Simulation summary

LDA gives Pb2Li2STeF2 (space group P4mm) a formation energy from the elements of -1.49 eV/atom. PBEsol gives CoNi12Au3 (space group P4/mmm) an elastic modulus C13 of 178.0 GPa, an elastic modulus C33 of 291.7 GPa, an elastic modulus C44 of 118.5 GPa, a maximum site-projected spin moment of 1.836 Bohr magnetons, a ν (Hill average) of 0.319 and a vL (polycrystal) of 5.278 km/s. PET-MAD-S 1.6 (machine-learned potential) gives V3B4 (space group Immm) a volume per atom of 8.4 Å³ per atom. In experiments on V3B4 (Immm), the volume is 8.62 Å³/atom (295 K, diffraction). rVV10 predicts that VS2H (space group R3m) has a frequency of the lowest Γ-point optical mode (negative values denote imaginary frequencies) of 233.6 cm^-1. SCAN0 gives carborundum (space group P3m1) a strong-absorption onset (α = 10 μm⁻¹) of 6.572 eV, a reflectance at 589 nm of 17.23 %, a refractive index at 589 nm of 2.419, an Im(ñ) at 589 nm of 0.000, a refractive index at 193 nm of 3.223 and an Im(ñ) at 193 nm of 0.118. Experimentally, SiC (moissanite, P63mc) has a refractive index of 2.69 (single crystal). HSEsol predicts that corundum-type Mg4Ta2O9 (space group P-3c1) has a calculated Eg of 5.83 eV. r2SCAN+rVV10 gives W2TiMoS8 (space group P3m1) ((0001) in-plane biaxial strain of -1.6%) a volume per atom of 17.9 Å³ per atom. MACE-MPA-0 (machine-learned potential) predicts that Nb2TiGeC4 (space group P3m1) has a frequency of the lowest Γ-point optical mode (negative values denote imaginary frequencies) of 71.80 cm^-1. HSE06 gives CrTiNbN3 (space group I4mm) (remark: not the ground state) an average DOS within approximately ±0.2 eV of the Fermi level of 0.340 states/eV per atom, a near-EF spin polarization of 15.92 % and a maximum site-projected spin moment of 2.651 Bohr magnetons. PET-OMAD-S (machine-learned potential) gives Sc4AuHgC2 (space group P-6m2) a shear modulus (VRH average) of 37.00 GPa, a Young's modulus E in the Hill approximation of 97.64 GPa, an elastic modulus C11 of 152.8 GPa, an elastic modulus C12 of 59.36 GPa, an elastic modulus C13 of 62.71 GPa and an elastic modulus C33 of 137.3 GPa. PBEsol gives FeCoSi (space group P6_3/mmc) a volume per atom of 10.6 Å³ per atom. HSE06 predicts that BaSr5ZrO8 (space group Immm) has a volume per atom of 18.0 Å³ per atom. HSE06 predicts that CsCuSe (space group P6_3/mmc) has a calculated Eg of 1.40 eV. MACE-MPA-0 (machine-learned potential) gives BaBiO3 (space group Pm-3m) a formation energy from the elements of -1.96 eV/atom. SCAN predicts that L12 TiIr3 (under 2 GPa) has an average DOS within approximately ±0.2 eV of the Fermi level of 0.606 states/eV per atom and a mean Fermi velocity ⟨vF⟩ of 5.124 10⁵ m/s. r²SCAN gives Ti6W5Co (space group Immm) a formation energy from the elements of 0.05 eV/atom. r²SCAN predicts that Fe2Mn3Pd4 (space group C2/m) (remark: not the ground state) has a volume per atom of 14.6 Å³ per atom. r2SCAN+rVV10 predicts that ZrMoSi (space group I4/mmm) has an average DOS within approximately ±0.2 eV of the Fermi level of 0.483 states/eV per atom and a total energy with respect to the Pnma structure of 84.49 meV atom⁻¹. PBEsol gives Sc2InAlN4 (space group P4mm) (remark: doubtful: the gap is so narrow that the bands may be inverted) a reciprocal of the direction-averaged inverse hole effective mass of 0.609 m0. BEEF-vdW gives TiW2 (space group P6_3/mmc) a volume per atom of 17.5 Å³ per atom. PBEsol predicts that InSc3N4 (space group R3m) ((0001) in-plane biaxial strain of +3.6%, no out-of-plane cell relaxation) has a reciprocal of the direction-averaged inverse hole effective mass of 0.624 m0, a total energy per atom referenced to zero strain of 36.69 meV atom⁻¹ and a mean in-plane stress σ∥ (positive = tensile) of 10.64 GPa. PBEsol+DMFT gives Rh5Fe (space group P4/mmm) (remark: not the ground state) a largest long-lived d-shell local moment in the paramagnetic state of 2.029 Bohr magnetons and a maximum short-time (τ = 0) d-shell moment of 2.546 Bohr magnetons. PBEsol predicts that Pb2CdSnSe2S2 (space group Pm) has a calculated Eg of 0.00 eV. LDA gives tin monocarbide (space group P-4m2) an average DOS within approximately ±0.2 eV of the Fermi level of 0.340 states/eV per atom. r²SCAN predicts that NiMn2TiO6 (space group R3) has a frequency of the lowest Γ-point optical mode (negative values denote imaginary frequencies) of 166.7 cm^-1. LDA predicts that V2MoS4Se2 (space group P-6m2) (using the W2MoS4Se2 cell parameters) has a calculated Eg of 0.00 eV. SevenNet-l3i5 (machine-learned potential) gives Mn4Fe3Ni (space group P-4m2) an elastic modulus C44 of 163.4 GPa, a ν (Hill average) of 0.337, a vL (polycrystal) of 6.718 km/s, an aggregate shear-wave velocity VS of 3.329 km/s and a θD^el of 504.9 K. PET-OMat-S+D3(BJ) (machine-learned potential) predicts that LiHg2AlSe4 (space group I-4) has a shear modulus (VRH average) of 14.95 GPa, a Young's modulus E in the Hill approximation of 40.25 GPa, an elastic modulus C11 of 56.16 GPa, an elastic modulus C12 of 39.61 GPa, an elastic modulus C13 of 36.53 GPa and an elastic modulus C33 of 55.25 GPa. r²SCAN gives BaSrTi2Sn4O12 (space group I4mm) ((001) in-plane biaxial strain of +1%) a calculated minimum vertical band gap of 1.914 eV. optB86b-vdW gives C15 ScCo2 an average DOS within approximately ±0.2 eV of the Fermi level of 1.232 states/eV per atom, a near-EF spin polarization of -11.39 % and a maximum site-projected spin moment of 0.078 Bohr magnetons. PET-OMat-S (machine-learned potential) gives CrPt6Sn (space group P4/mmm) a shear modulus (VRH average) of 58.07 GPa, a Young's modulus E in the Hill approximation of 157.4 GPa, an elastic modulus C11 of 242.8 GPa, an elastic modulus C12 of 150.0 GPa, an elastic modulus C13 of 154.0 GPa and an elastic modulus C33 of 235.2 GPa. SevenNet-l3i5 (machine-learned potential) predicts that RuRhCo4 (space group C2/m) (remark: without LO-TO splitting) has a highest optical phonon frequency at Γ of 430 cm^-1.